First-principles data

| crystal | space group | system | lab value | theory | remark | magnetic moment [μB per atom] |
|---|---|---|---|---|---|---|
| NiRhCl6 | C2 | - | - | PBE+D3(BJ) | - | 0.12 |
| rhombohedral CaFe2ZrO6 | R32 | - | - | GGA-PBEsol | - | 0.57 |
| orthorhombic BaPbRu2O6 | Imm2 | - | - | DFT-LDA | - | 0.22 |
| cubic Ca2FeTeO6 | Fm-3m | - | - | GGA-PBEsol | - | 0.41 |
| orthorhombic Fe2CoPt | Amm2 | - | - | GGA-PBE | - | 1.87 |
| full-Heusler MnCo2Sb | - | - | - | r²SCAN | - | 1.50 |
| PbFe2SnO6 | Fm-3m | - | - | r²SCAN | - | 0.77 |
| cubic MnZn3 | Pm-3m | - | - | PBE+D2 | not the ground state | 0.61 |
| CoCrO4 | Cmcm | +2.4% biaxial strain in the (010) plane, other dimensions held | - | GGA-PBE | - | 0.50 |
| Pb2TiVS6 | Pmm2 | +1.6% biaxial strain in the (001) plane | - | GGA-PBEsol | - | 0.10 |
| orthorhombic FeCoF4 | Cmmm | - | - | HSE | - | 0.17 |
| monoclinic sodium manganese dioxide | C2/m | constrained to the NaNiO2 lattice | - | GGA-PBE | - | 1.00 |
| CoCu3 | R-3m | -1.5% biaxial strain in the (11-20) plane | - | WC | - | 0.36 |
| rock salt chromium nitride | - | - | - | GGA-PBEsol | not the ground state | 0.90 |
| tetragonal MnCu2P | I41/amd | - | - | GGA-PBE | - | 0.00 |
| orthorhombic FeCoPtNi | Pmmm | under 6 GPa pressure | Fe0.25Co0.25Ni0.25Pt0.25 (alloy, Fm-3m) at ambient pressure: saturation moment per atom 1.464 μB (magnetization isotherm at 50 K) | GGA-PBE | - | 1.37 |
| monoclinic Ta2NbCrV2C4 | Pm | - | - | revTPSS | - | 0.11 |
| cubic cobalt | Fm-3m | alternating spin-up and spin-down (111) planes | Co (fcc, Fm-3m): saturation moment per atom 1.7 μB (bulk phase value) | GGA-PBEsol | - | 0.00 |
| tetragonal HfVO4 | P-421m | under biaxial strain of +1% in the (001) plane | - | GGA-PBEsol | - | 0.17 |
| rhombohedral SbInNi2O6 | R3 | - | - | SCAN | - | 0.00 |
| rutile vanadium dioxide | - | - | - | DFT-LDA | - | 0.31 |
| tetragonal BaMnPBi | I4/mmm | uniaxial [001] strain of -4.5%, laterally clamped | - | GGA-PBE | not the ground state | 0.91 |
| monoclinic TlGeVO5 | C2/c | - | - | r²SCAN | - | 0.12 |
| tetragonal SrTlV2F11 | I4/m | - | - | r²SCAN | - | 0.00 |
| hexagonal GdMn6GaGe5 | P6mm | - | - | PBE+U | - | 0.33 |
| trigonal TaVSn2S6TeSe | P3m1 | under biaxial strain of +1.6% in the (0001) plane | - | rVV10 | - | 0.10 |
| cubic CaVO3 | Pm-3m | under 12 GPa pressure | - | r²SCAN | doubtful | 0.12 |
| monoclinic TiV2NbO8 | Pm | - | - | r²SCAN | - | 0.24 |
| tetragonal Fe2CoNi | P4/mmm | - | - | DFT-LDA | - | 1.90 |
| rhombohedral TaVGe2 | R-3m | - | - | GGA-PBE | not the ground state | 0.24 |
| CdCl2-type NiCl2 | R-3m | at 3 GPa | - | PBE+D3(BJ) | - | 0.67 |
| trigonal Mn2BiCl | P3m1 | under 3 GPa pressure | - | r²SCAN | - | 0.00 |